crystal; space group; case; lab value; method; result
delafossite CuInO2; R-3m; -; a = 3.29, c = 17.39 Å (3-layer polytype, powder); DFT (PBEsol); "theoretical density 6.380 g/cm^3; average nearest-neighbor distance ⟨d_NN⟩ 1.915 Å; lattice constant a 3.310 Å; lattice constant c 17.31 Å; ⟨d_NN⟩ (In site, 6-fold coordination) 2.186 Å"
BaPbF₂I₂; R3̄m, no. 166; -; -; DFT (PBE); "theoretical density 5.173 g/cm^3; average nearest-neighbor distance ⟨d_NN⟩ 3.013 Å; lattice constant a 4.415 Å; lattice constant c 36.30 Å; ⟨d_NN⟩ (I site, 7-fold coordination) 3.722 Å"
ordered Mg₀.₅Zn₀.₅O; Cm, no. 8; Cm chemical order, 44% hetero-pairs; -; DFT (PBEsol); "theoretical density 4.261 g/cm^3; average nearest-neighbor distance ⟨d_NN⟩ 1.969 Å; lattice constant a 11.77 Å; b lattice parameter 3.269 Å; lattice constant c 7.621 Å; ∠(a, c) of the conventional cell 103.9 degrees"
Ge₂V₂Te₅; P3̄m1, no. 164; -; -; rev-vdW-DF2; "theoretical density 6.340 g/cm^3; average nearest-neighbor distance ⟨d_NN⟩ 2.822 Å; lattice constant a 4.035 Å; lattice constant c 16.44 Å; ⟨d_NN⟩ (V site, 6-fold coordination) 2.796 Å"